PET-OMat-S (machine-learned potential) predicts that ordered Hg0.25Zn0.75S (space group P3m1) has a volume per atom of 22 Å3/atom.
PET-MAD-S 1.6+D3(BJ) (machine-learned potential) gives zinc selenide (space group P4/nmm) (-3% biaxial strain parallel to (001)) a lowest optical phonon frequency at Γ (imaginary shown as negative) of 98.15 cm-1.
PET-OMAD-S (machine-learned potential) gives ordered PdGe0.5Si0.5 (space group P2_1) (-1.5% biaxial strain parallel to (100)) (remark: doubtful: it relaxed to a cell whose proportions differ from the given one's by over 8%) a strain energy per atom of 2.417 meV/atom and an avg. in-plane stress (+ = tension) of -1.675 GPa.
PBE+D3(BJ) gives As2Se3 (space group C2/m) (+2% biaxial strain in the (100) plane) a lowest optical phonon frequency at Γ (imaginary shown as negative) of 49.00 cm-1.
WC predicts that CsCl-type PdMg (space group Pm-3m) has an electronic DOS in a window of about ±0.2 eV centered on the Fermi energy of 0.429 states/eV per atom.
DFT (LDA) predicts that ordered Ge0.25Si0.75O2 (space group Cmmm) (-1.6% biaxial strain parallel to (001)) has an effective mass of electrons of 0.51 m_0.
DFT-PBEsol predicts that cubic rubidium hexabromostannate (at 1 GPa) (remark: without LO-TO splitting) has a maximum zone-center phonon frequency (no LO-TO splitting) of 217 cm-1.
DFT-PBEsol predicts that a two-dimensional crystal of WSeTe (-1% in-plane biaxial strain) (remark: without LO-TO splitting) has a maximum zone-center phonon frequency (no LO-TO splitting) of 286 cm-1.
DFT-PBEsol predicts that layered hexagonal aluminum nitride has an εs of 19. In experiments on AlN (hexagonal, P63mc), the static permittivity is 9.1.
DFT (LDA) predicts that calcite-type GaBO3 (space group R-3c) has a calculated energy gap of 4.3 eV.
PET-OMat-S (machine-learned potential) gives MgPb3Se2Te2 (space group P3m1) a formation enthalpy of -0.5 eV/atom.
PW91 gives Ni3Cu3Sn2 (space group R3m) an electronic DOS in a window of about ±0.2 eV centered on the Fermi energy of 0.447 states/eV per atom.
DFT-PBEsol gives HfMnGa2 (space group Cmmm) (cell parameters taken from TiMnGa2) an electronic DOS in a window of about ±0.2 eV centered on the Fermi energy of 0.555 states/eV per atom, a spin polarization near the Fermi level of -5.05 % and a max. atomic spin moment ms of 2.202 Bohr magnetons.
PET-MAD-S 1.6 (machine-learned potential) gives HfTaCSi (space group R3m) (-1.2% biaxial strain in the (0001) plane) a strain energy per atom of 2.209 meV/atom and an avg. in-plane stress (+ = tension) of -2.007 GPa.
DFT-PBE gives Ruddlesden-Popper strontium orthotitanate (-1% biaxial strain parallel to (110)) a lowest optical phonon frequency at Γ (imaginary shown as negative) of 98.28 cm-1, a mean high-frequency relative permittivity of 4.998 and a long-wavelength refractive index n∞ averaged over polarisation directions of 2.236. Experiment gives unstrained Sr2TiO4 (I4/mmm) an electronic permittivity of 4.5 (powder, infrared reflectivity fit).
DFT-PBEsol predicts that TiVO4 (space group Pc) has a shortest Ti–neighbor distance in the first coordination shell of 1.853 Å and a maximum first-shell Ti–neighbour separation r_max of 2.112 Å.
DFT-PBEsol gives YMnS3 (space group P6_3/mmc) a net magnetization of 0.8 Bohr magnetons per atom.
DFT (LDA) predicts that In3P2As (space group P3m1) (-1.5% biaxial strain in the (0001) plane) has a calculated energy gap of 0.0 eV.
DFT-PBE gives zinc-blende AlP (space group F-43m) an effective mass of electrons of 0.33 m_0.
PET-OMAD-S (machine-learned potential) predicts that ordered Ge0.4Si0.6 (space group Imm2) has a formation enthalpy of 0.0 eV/atom.
DFT-PBEsol predicts that PZT 50/50 (space group P4mm) has an εs of 132. Experimentally, PbZr0.5Ti0.5O3 (tetragonal perovskite, mainly c-axis oriented, slight rhombohedral content, P4mm) has a static permittivity of 250 (film, along c, 300 K, LCR meter).
DFT-PBE predicts that Ba3Hf3Al2P2 (space group P-4m2) has a volume per atom of 35 Å3/atom.
DFT (r2SCAN) predicts that HfTi3Si2Ge2 (space group Pm) (+2% uniaxial deformation along [100], cell otherwise fixed) has an electronic DOS in a window of about ±0.2 eV centered on the Fermi energy of 0.264 states/eV per atom.
PET-OMat-S (machine-learned potential) predicts that kesterite-type CZTS (+1% uniaxial deformation along [001]) has a volume per atom of 20 Å3/atom. In the lab, unstrained Cu2ZnSnS4 (I-4) shows a volume of 20.02 Å³/atom (293 K, diffraction).
MACE-MPA-0 (machine-learned potential) gives TaVCN (space group Pmm2) a formation enthalpy of -0.6 eV/atom.
SCAN gives B5P3As2 (space group R3m) (+2% biaxial strain in the (0001) plane) a hole effective mass (harmonic mean over directions) of 0.269 m_0, a strain energy per atom of 12.44 meV/atom and an avg. in-plane stress (+ = tension) of 7.878 GPa.
DFT (r2SCAN) predicts that Cd3SnS4 (space group Cmmm) (cell parameters taken from Cd3ZnS4) has a calculated energy gap of 0.0 eV.
SCAN gives TiW4 (space group R-3m) (remark: doubtful: it includes the strain energy of another functional's geometry) a formation enthalpy of -0.1 eV/atom.
DFT-PBE gives V3Al (space group Pm-3n) (spin polarization neglected) a volume per atom of 14 Å3/atom.
PBE+D3(BJ) gives NiClI (space group R3m) (at 2 GPa) a lowest optical phonon frequency at Γ (imaginary shown as negative) of 116.0 cm-1.
WC predicts that WZrSeTe3 (space group P3m1) (-2.25% uniaxial strain along [1-100], other dimensions held) has a calculated energy gap of 0.0 eV.
DFT (LDA) gives Hf5TiN6 (space group C2/m) (remark: doubtful: it includes the strain energy of another functional's geometry) a formation enthalpy of -2.4 eV/atom.